First-principles data

At the LDA level, spinel nickel chromite (No. 227) shows a DOS within ~0.4 eV of EF of 0.602 states/eV per atom, a spin polarisation of the electronic states near the Fermi level of 85.89 % and a largest on-site spin moment of 2.540 Bohr magnetons. As measured, NiCr2O4 (Fddd) has an ordered moment of 1.83 μB (for Ni, 2 K, neutron powder diffraction).
At the LDA level, GeTi3O8 (No. 149) shows an electron effective mass m* of 1.43 m_e.
At the PBE level, Tl2As2SnS6 (No. 147) (+1.5% uniaxial strain parallel to [0001]) shows a V/N of 27 Å³ per atom. When unstrained Tl2As2SnS6 (P-3) is measured, the volume is 25.17 Å³/atom (diffraction).
According to PBEsol, Ta2NbN3 (No. 25) (+3% [010] uniaxial strain, lateral dimensions fixed) has a mean nearest-neighbour (NN) spacing of 2.088 Å, a smallest first-neighbour distance of tantalum of 2.032 Å and a maximum first-shell bond length around tantalum of 2.182 Å.
At the rev-vdW-DF2 level, TaSnPtS6 (No. 156) (under 2 GPa pressure) shows a volume strain εV of -4.815 %.
At the SevenNet-0+D3(BJ) (machine-learned potential) level, WSeTe (P63mc) (-2.25% biaxial strain in the (0001) plane) shows an energy relative to the unstrained structure of 12.48 meV/atom and an average of the two in-plane principal stresses (tension taken as positive) of -4.074 GPa.
At the PBEsol level, IrCu (No. 187) (-0.75% uniaxial strain parallel to [1-100]) shows a V/N of 13 Å³ per atom.
According to GFN1-xTB (tight binding), 2H-silicon carbide (-1.5% uniaxial strain parallel to [11-20]) has a theoretical minimum vertical band gap of 4.126 eV. Experimentally, unstrained SiC (cubic, F-43m) has a smallest direct gap of 6.0 eV (300 K).
According to PET-OMAD-S (machine-learned potential), SiGe7 (No. 8) (biaxial ε∥ = +2%, (010) plane) has an energy relative to the unstrained structure of 7.881 meV/atom and an average of the two in-plane principal stresses (tension taken as positive) of 2.731 GPa.
At the PBE+D3(BJ) level, Mg3Zn4O7 (No. 8) (Cm configuration, 48% heteroatomic pairs) shows a theoretical minimum vertical band gap of 1.647 eV.
According to PBEsol, hafnium silicate (No. 187) (biaxial ε∥ = -3%, (0001) plane) has an out-of-plane strain ε⊥ for the (0001) orientation of 3.617 %.
According to rev-vdW-DF2, HfTaNb2N4 (No. 156) (keeping the TiTaNb2N4 lattice) has a DOS within ~0.2 eV of EF of 0.243 states/eV per atom.